Simulation summary

K<sub>2</sub>Pt<sub>3</sub>Si<sub>2</sub>S<sub>8</sub> [C2/m] was studied in r²SCAN+rVV10, where its density equals 4.45 g/cm³, its energy above the convex hull of competing phases equals 108 meV atom⁻¹ and its cohesive energy (E<sub>coh</sub>) equals 4.43 eV per atom. Within GGA-PBE, Li<sub>13</sub>Mg<sub>2</sub>Si<sub>3</sub> [P6/mmm] is found to have a total magnetic moment per atom of 0.00 μB/atom. Experimentally, Ag2O (Pn-3m) has a cohesive energy of 849.32 kJ/mol (298 K). Experimentally, Ag2O (cubic, Pn-3m) has a density of 7.143 g/cm³ (289.8 K). Ag<sub>2</sub>O [Pmmm] was studied in GGA-PBE, where its density equals 8.56 g/cm³, its energy above the convex hull of competing phases equals 101 meV atom⁻¹, its cohesive energy (E<sub>coh</sub>) equals 2.71 eV per atom and its DOS at E<sub>F</sub> equals 0.27 per eV per atom. Within HSE, CuBeAs [F-43m] is found to have a calculated band gap of 1.09 eV. In the lab, KNiF3 (Pm-3m) shows a Néel temperature of 246 K (perovskite, single crystal). Within r²SCAN+U fit to orders, Monte Carlo, perovskite KNiF3 [Pm-3m] is found to have a T_N from exchange constants fitted to spin-configuration energies of 192 K. Ti<sub>3</sub>B<sub>2</sub> [P4/mbm] was studied in r²SCAN, where its mean atomic volume equals 11.8 A^3/atom. In experiments on BiNbO4 (P-1), the band gap is 3.36 eV (powder, diffuse reflectance). Within HSE, BiNbO<sub>4</sub> [Cmc2<sub>1</sub>] is found to have a calculated min. direct gap of 3.90 eV. Within r²SCAN+U, Ag2NiF6 [C2/m] is found to have a mean atomic volume of 13.2 A^3/atom. Within GGA-PBE, SrCa<sub>3</sub> [Fm-3m] is found to have a density of 1.93 g/cm³, an energy above the convex hull of competing phases of 26 meV atom⁻¹, a cohesive energy (E<sub>coh</sub>) of 1.81 eV per atom and a DOS at E<sub>F</sub> of 1.76 per eV per atom. Y<sub>2</sub>Co<sub>15</sub>Ni<sub>2</sub> [C2/m] was studied in r²SCAN, where its highest magnetic moment on any atom equals 1.96 Bohr magnetons, its magnetic polarization J equals 1.28 T, its Fermi-level spin polarization magnitude equals 66 % and its E(lowest non-FM order) − E(FM) equals 100 meV per magnetic atom. NbSeOF<sub>7</sub> [P1] was studied in r²SCAN+D4, where its magnitude of the lattice energy equals 98.0 kJ mol⁻¹. Within GGA-PBE, Li9Al [P4/mmm] is found to have a mean atomic volume of 18.9 A^3/atom. Y<sub>2</sub>Co<sub>3</sub>Al [P6<sub>3</sub>/mmc] was studied in r²SCAN, where its total magnetic moment per atom equals 0.66 μB/atom. Within r²SCAN, GdOsB<sub>2</sub> [Pnma] is found to have a density of 12.13 g/cm³, a cohesive energy (E<sub>coh</sub>) of 6.68 eV per atom and a DOS at E<sub>F</sub> of 0.40 per eV per atom. Within r²SCAN, Ir<sub>2</sub>BeSi [P4/mmm] is found to have a formation energy of -0.65 eV per atom. Within HSE, BaB<sub>2</sub>O<sub>3</sub>F<sub>2</sub> [P2<sub>1</sub>] is found to have a calculated min. direct gap of 8.99 eV. Ba<sub>2</sub>CoO<sub>3</sub> [C2/c] was studied in r²SCAN+U, where its mean atomic volume equals 18.9 A^3/atom. Within r²SCAN, NaPt<sub>3</sub>B [P6/mmm] is found to have a density of 13.91 g/cm³, an energy above the convex hull of competing phases of -70 meV atom⁻¹, a cohesive energy (E<sub>coh</sub>) of 5.37 eV per atom and a DOS at E<sub>F</sub> of 0.271 per eV per atom. Within HSE, SrCuScS<sub>3</sub> [Cmcm] is found to have a calculated min. direct gap of 2.14 eV. Within PBEsol+DMFT at 600 K with a fixed double counting, Ti<sub>2</sub>Co<sub>2</sub>Pt [Cmcm] is found to have a magnetic-ion contribution to the states at the poorer edge of the DMFT gap (0 if there is no gap or a wide band sets it) of 0.0 %. Within GGA-PBEsol, CaCu<sub>2</sub>S<sub>2</sub> [I4<sub>1</sub>/amd] (compare: structure) is found to have a GGA-PBEsol atomic volume of 18.93 A^3/atom and a PBEsol formation enthalpy ΔH<sub>f</sub> at 0 K of -0.899 eV per atom. Measurements on AgF2 (Pbca) find a formation enthalpy of -360 kJ/mol (298 K). Within r²SCAN+rVV10, AgF<sub>2</sub> [Immm] is found to have a formation energy of -1.29 eV per atom. Within a learned potential, on a structure that the potential relaxed and DFT didn't, Sc7As9 [Fm-3m] is found to have an equilibrium volume V<sub>0</sub> from ML force field relaxation only (no DFT relaxation) of 20.26 A^3/atom, a formation energy from a machine-learning potential on its own relaxed structure without DFT relaxation of -1.247 eV per atom and a ΔE<sub>MLIP</sub> vs. competing phases (MLIP-relaxed, not DFT-relaxed) of 89 meV atom⁻¹. Within HSE06 with spin-orbit coupling, PtBr<sub>4</sub> [I4<sub>1</sub>/a] is found to have a difference between the minimum direct gap and the fundamental gap (HSE06+SOC) of 0.00 eV.